{"compound": "Cd4MgSe5", "space_group": "I-4m2", "method": "PBEsol+D3(BJ)", "remark": "without LO-TO splitting", "highest zone-center phonon [cm⁻¹]": 315}
{"compound": "gamma-titanium monohydride", "space_group": "P4₂/mmc", "system": "+1.2% (001) biaxial strain", "method": "DFT-r2SCAN", "remark": "without LO-TO splitting", "highest zone-center phonon [cm⁻¹]": 1425}
{"compound": "Eu2ZnAl3", "space_group": "R-3m", "method": "MACE-MPA-0 (machine-learned potential)", "remark": "without LO-TO splitting", "highest zone-center phonon [cm⁻¹]": 265}
{"compound": "Pb₂ZrTiO₆ (PZT 50/50)", "space_group": "P4/mmm", "method": "SevenNet-0 (machine-learned potential)", "remark": "without LO-TO splitting", "highest zone-center phonon [cm⁻¹]": 713}
{"compound": "YMg", "space_group": "Pm-3m", "system": "on the lattice of YZn", "method": "DFT-PBEsol", "remark": "without LO-TO splitting", "highest zone-center phonon [cm⁻¹]": 289}
{"compound": "CdS₈Zn₇", "space_group": "P3m1", "system": "strained +5.4% in shear between [0001] and [11̄00]", "method": "DFT-r2SCAN", "remark": "without LO-TO splitting", "highest zone-center phonon [cm⁻¹]": 347}
{"compound": "Hf₂NbSi₄Ti", "space_group": "Pmmm", "method": "MACE-MPA-0 (machine-learned potential)", "remark": "without LO-TO splitting", "highest zone-center phonon [cm⁻¹]": 365}
{"compound": "AlCuNi", "space_group": "P3m1", "method": "SevenNet-0 (machine-learned potential)", "remark": "without LO-TO splitting", "highest zone-center phonon [cm⁻¹]": 409}
{"compound": "MoNb", "space_group": "Pm3̄m", "method": "PET-OMat-S (machine-learned potential)", "remark": "without LO-TO splitting", "highest zone-center phonon [cm⁻¹]": 249}
{"compound": "rhombohedral bismuth selenide", "space_group": "R3̄m", "system": "+1% (0001) biaxial strain", "method": "PET-OMat-S+D3(BJ) (machine-learned potential)", "remark": "without LO-TO splitting", "highest zone-center phonon [cm⁻¹]": 173, "observed": "unstrained Bi2Se3 (rhombohedral, R-3m): highest zone-centre phonon 174 cm⁻¹ (Raman spectroscopy)"}
{"compound": "BiCrO₃ (bismuth chromite)", "space_group": "R32", "method": "PET-OMat-S (machine-learned potential)", "remark": "without LO-TO splitting", "highest zone-center phonon [cm⁻¹]": 587}
{"compound": "MoO₅Re", "space_group": "Cc", "method": "MACE-MPA-0 (machine-learned potential)", "remark": "without LO-TO splitting", "highest zone-center phonon [cm⁻¹]": 709}